Simulation summary

compound & symmetry & theory & remark & result & expt. \\
\hline
Ta$_{4}$MoFe & P-3m1 & DFT (r2SCAN) & - & ratio of the second-greatest to the greatest of the three principal plasma energies 0.92; share of sunlight that a flat surface absorbs 33 %; transmittance of daylight through a film 10 nm thick 17 %; plasmonic quality −ε1/ε2 at 633 nm 0.26; reflectance at 633 nm 64 %; contrast of the reflectance between polarisations at 633 nm 1 points & - \\
orthorhombic perovskite NdScO$_{3}$ & - & hybrid DFT (HSE06) & 4f levels left out & computed band gap 6.15 eV & NdScO3 (Pnma): band gap 5.52 eV (film, ellipsometry) \\
BaLi₂GeTe₄ & I4̄2m, tetragonal & DFT (r2SCAN) & - & formation energy -1.03 eV per atom & - \\
Mg$_{2}$ZnO$_{3}$ & P-3m1 & DFT (r2SCAN) & - & formation energy -2.51 eV per atom & - \\